Ca2PdN2 (Immm)
functional: HSEsol
calculated least direct gap: 2.10 eV
density: 4.86 g/cm³

FeOF (Pca21), transition: Néel
functional: r²SCAN+rVV10 fit to orders, Monte Carlo
Néel temperature by the fit to orders: 716 K
measured: FeOF (rutile, P42/mnm): Néel temperature 315 K (approximate, Mössbauer)

InMoF6 (Imma)
functional: PBEsol
density: 3.21 g/cm³

NiInF6 (P2/c)
functional: r²SCAN+U
remark: the magnetic order is undecided
largest atomic moment: 0.90 μB
magnetisation: 0.00 T
lead of parallel spins over the best other order: 0.0 meV per magnetic atom

RbLiWO4 (I-4)
functional: PBE
density: 4.08 g/cm³
energy above competing phases: -43 meV/atom
cohesive energy: 5.60 eV/atom

MgCoNi2B2 (P62)
functional: r2SCAN
magnetic moment: 0.00 μB per atom

CaAlZrF9 (P1)
functional: HSE06
calculated band gap: 8.51 eV

TlAg3S2 (P-3m1)
functional: HSE06
magnetic moment: 0.00 μB per atom

Th3SiAs2 (P4/nmm)
functional: r2SCAN
density: 8.83 g/cm³
energy above competing phases: 17 meV/atom
cohesive energy: 6.03 eV/atom
states at Fermi level: 0.47 per eV per atom

SrSO4 (Cmcm)
functional: r²SCAN+rVV10
volume: 14.3 Å³ per atom
measured: SrSO4 (Pnma): volume 12.79 Å³/atom (diffraction)

LiTlSnO4 (Imma)
functional: r2SCAN
magnetic moment: 0.00 μB per atom

TaNiSi (P-62m)
functional: PBE
magnetic moment: 0.00 μB per atom

RbCuSe (P63/mmc)
functional: optB86b-vdW
volume: 25.9 Å³ per atom

Re2Ni2Os (Ama2)
functional: r2SCAN
volume: 12.8 Å³ per atom

LiAu3Sn4 (P63mc)
functional: r2SCAN
density: 9.70 g/cm³
energy above competing phases: -25 meV/atom
cohesive energy: 3.36 eV/atom
states at Fermi level: 0.27 per eV per atom

La2O(CN2)2 (Pm)
functional: r²SCAN+rVV10
formation energy: -1.44 eV per atom

TaSbO4 (Cmcm)
functional: PBE
magnetic moment: 0.00 μB per atom

Cs3Ni2I7 (Cm)
functional: r²SCAN+rVV10
density: 3.89 g/cm³
energy above competing phases: 116 meV/atom
cohesive energy: 2.81 eV/atom

Mg2Ag5Ga3 (R-3m)
functional: PBE
magnetic moment: 0.00 μB per atom

NiAsP (Pmn21)
functional: PBE
magnetic moment: 0.00 μB per atom

β-GaS (P63/mmc)
functional: r²SCAN+rVV10
density: 3.91 g/cm³
energy above competing phases: -92 meV/atom
cohesive energy: 3.83 eV/atom
measured: density 3.8 g/cm³

MgRh2As (Fm-3m)
functional: r²SCAN+rVV10
formation energy: -0.43 eV per atom

VRe3 (Fm-3m), no spin
functional: r2SCAN
bulk modulus: 346 GPa

NH4PCl4 (P-1)
functional: r²SCAN+D4
volume: 19.2 Å³ per atom